Calculated properties

When a chemically disordered alloy of Sc0.25V0.75N (Fm-3m) is calculated with DFT-r2SCAN, the atomic volume is 9.5 Å³/atom. We ran DFT-r2SCAN on CrCoP (Pnma) and found that its atomic volume is 11.5 Å³/atom. We ran r2SCAN+rVV10 on SrBi2S4 (R-3m) and found that its atomic volume is 26.5 Å³/atom. When ScPTe (Pmmn) is calculated with r2SCAN+rVV10, the atomic volume is 22.5 Å³/atom. When Ba3SiO5 (I4/mcm) is calculated with DFT-r2SCAN, the atomic volume is 16.7 Å³/atom. Experimentally, it has a volume of 16.62 Å³/atom (diffraction). When Au(O2)F (C2221) is calculated with r2SCAN+rVV10, the atomic volume is 13.4 Å³/atom. When Zr3GeO8 (I-42m) is calculated with DFT-r2SCAN, the atomic volume is 11.0 Å³/atom. As measured, Zr3GeO8 (I-42m) has a volume of 10.91 Å³/atom (diffraction). When a chemically disordered alloy of La0.25Sr0.75Rh2Ge2 (I4/mmm) is calculated with DFT-r2SCAN, the atomic volume is 18.9 Å³/atom. When Mn4Sb3As (P-6m2) is calculated with DFT-r2SCAN, the atomic volume is 20.6 Å³/atom. When RuP3 (P-1) is calculated with DFT-r2SCAN, the atomic volume is 15.3 Å³/atom. We ran r2SCAN+rVV10 on 1T-TaS2 and found that its atomic volume is 19.5 Å³/atom. In experiments on TaS2 (Fmm2), the volume is 35.06 Å³/atom (diffraction). When ZrGeO4 (I41/a) is calculated with DFT-r2SCAN, the atomic volume is 10.5 Å³/atom. Experimentally, it has a volume of 10.41 Å³/atom (diffraction). We ran DFT-r2SCAN on Ba2CaOsO6 (Fm-3m) and found that its atomic volume is 14.6 Å³/atom. In the lab, Ba2CaOsO6 (Fm-3m) shows a volume of 14.60 Å³/atom (diffraction). We ran r2SCAN+rVV10 on a chemically disordered alloy of GaSb0.622As0.378 (F-43m) and found that its atomic volume is 26.1 Å³/atom. We ran DFT-r2SCAN on a chemically disordered alloy of Ir0.746Cu0.254 (Fm-3m) and found that its atomic volume is 13.7 Å³/atom. When BaGe4O9 (P321) is calculated with DFT-r2SCAN, the atomic volume is 13.3 Å³/atom. Measurements on BaGe4O9 (P3) find a volume of 13.17 Å³/atom (diffraction). We ran r2SCAN+rVV10 on a chemically disordered alloy of MoSe1.5S0.5 (P63/mmc) and found that its atomic volume is 20.1 Å³/atom. When LaH2I (R-3m) is calculated with r2SCAN+rVV10, the atomic volume is 20.7 Å³/atom. When monoclinic MoO2 (P21/c) is calculated with DFT-r2SCAN, the atomic volume is 10.9 Å³/atom. Measurements on it find a volume of 10.96 Å³/atom (diffraction). We ran DFT-r2SCAN on a chemically disordered alloy of Mg0.35Zn0.65WO4 (P2/c) and found that its atomic volume is 10.9 Å³/atom. We ran r2SCAN+U on Ba2NiF6 (I4/mmm) and found that its atomic volume is 14.9 Å³/atom. When a chemically disordered alloy of Fe0.75Cu2.25Sn (P63/mmc) is calculated with DFT-r2SCAN, the atomic volume is 14.2 Å³/atom. When a random alloy of Cu0.5Ag0.5InTe2 (I-42d) is calculated with r2SCAN+rVV10, the atomic volume is 31.6 Å³/atom. We ran r2SCAN+rVV10 on CaIrSn (P4/nmm) and found that its atomic volume is 22.8 Å³/atom. We ran DFT-r2SCAN on a random alloy of Cu3Sb0.625As0.375S4 (I-42m) and found that its atomic volume is 18.9 Å³/atom. When a random alloy of Y2.167Sc3.833WO12 (R-3) is calculated with DFT-r2SCAN, the atomic volume is 12.1 Å³/atom. We ran DFT-r2SCAN on a chemically disordered alloy of Ca0.75Sr0.25MoO4 (I41/a) and found that its atomic volume is 13.4 Å³/atom. When orthorhombic perovskite CaCoO3 (Pnma) is calculated with r2SCAN+U, the atomic volume is 10.8 Å³/atom. When Sr2Co2O5 (Cc) is calculated with DFT-r2SCAN, the atomic volume is 13.3 Å³/atom. In experiments on Sr2Co2O5 (Ima2), the volume is 13.36 Å³/atom (diffraction). When a chemically disordered alloy of In2Se2.778O0.222 (P61) is calculated with r2SCAN+rVV10, the atomic volume is 27.9 Å³/atom. When spinel ZnCr2S4 (Fd-3m) is calculated with DFT-r2SCAN, the atomic volume is 17.9 Å³/atom. Experimentally, it has a volume of 17.78 Å³/atom (diffraction). We ran r2SCAN+rVV10 on a chemically disordered alloy of Zn0.733Cr0.267Te (F-43m) and found that its atomic volume is 28.5 Å³/atom.